Calculated properties

At the DFT (PBEsol) level, Fe4CoGa5 (P4/mmm) (-1% biaxial strain in the (001) plane) shows a volume of 11.5 Å³/atom.
According to PET-MAD-S 1.6+D3(BJ) (machine-learned potential), coesite (silica) has a volume of 11.3 Å³/atom. In experiments on it, the volume is 11.45 Å³/atom (diffraction).